Calculated properties

1. monoclinic B3NPAs (Cm): OFR2 density of states within about 0.4 eV of the Fermi energy 0.071 states/eV per atom
2. Pd6CuGa5 (P2/m), (001) surface, 6.1 Å film: DFT (r2SCAN) surface energy σ 1.07 J m⁻²
3. orthorhombic ordered WS0.5Se1.5 (Pmm2), Se-site As (site 1 of 3), 1 in 12: r2SCAN+rVV10 (remark: doubtful: the moment doesn't fit the electron count, so bands are partly filled on this k-mesh) total magnetic moment per cell 0.667 μB, maximum spin magnetic moment on a single atom 0.115 μB
4. orthorhombic copper germanium sulfide (Cu2GeS3) (Cmc21), (010) slab, 9.6 Å film: HISS theoretical Eg^dir 2.379 eV [observed: bulk Cu2GeS3 (Cc): band gap = 1.59 eV (exciton photoluminescence)]
5. rhombohedral RbK2LaI6 (R3): hybrid DFT (HSE06) theoretical width of the largest electronic gap close to EF 4.757 eV, theoretical highest occupied to lowest unoccupied eigenvalue gap 4.757 eV
6. monoclinic AgAu3Cu2Sn2 (Pm), neutral antisite Au on the Cu sublattice (next to 2 Ag, 3 Au, 2 Cu and 3 Sn), 32-atom cell: DFT (r2SCAN) density of states within about 0.4 eV of the Fermi energy 0.315 states/eV per atom
7. trigonal UV2O6 (P-31m), neutral H interstitial defect, 27-atom cell: DFT-PBEsol maximum atomic displacement in the host lattice 0.197 Å
8. (110) rock-salt lead polonide surface, 11.6 Å film: TASK ionisation energy 4.42 eV
9. CdInAsS (R3m): DFT (r2SCAN) theoretical width of the largest electronic gap close to EF 0.528 eV, theoretical highest occupied to lowest unoccupied eigenvalue gap 0.528 eV
10. trigonal Mg3H4Si2O9 (P31m), two-dimensional crystal, 2 layers: r2SCAN+rVV10 cleaving energy 0.94 J m⁻²
11. URhAl (P-62m), Ru substituting for Rh (next to 6 Al and 3 U), 16.7% Ru: DFT (r2SCAN) density of states within about 0.4 eV of the Fermi energy 1.076 states/eV per atom, spin polarization near the Fermi level 40.67 %, total magnetic moment per cell 12.86 μB, maximum spin magnetic moment on a single atom 2.105 μB
12. Mo2GaC MAX phase (P63/mmc), Mo-site W, 1 in 16: rMS-RPBEl (remark: doubtful: it includes the strain energy of another functional's geometry) energy of substitution 0.39 eV
13. Nb3VN4 (P3m1), (11-20) surface, 7.8 Å film: hybrid DFT (HSE06) (remark: doubtful: it includes the strain energy of another functional's geometry) surface energy σ 1.29 J m⁻²
14. (001) tetragonal Ag8In surface (I4/mmm), 8.3 Å film: DFT-PBEsol density of states within about 0.2 eV of the Fermi energy 0.373 states/eV per atom
15. ScZnCrO4 (Imma), neutral Cr-on-Sc antisite, 28-atom cell: r2SCAN+rVV10 total magnetic moment per cell 3 μB, maximum spin magnetic moment on a single atom 2.570 μB
16. SnAsTe3 (R3m), sheet, 1 layer: r2SCAN+rVV10 enthalpy of formation -0.03 eV atom⁻¹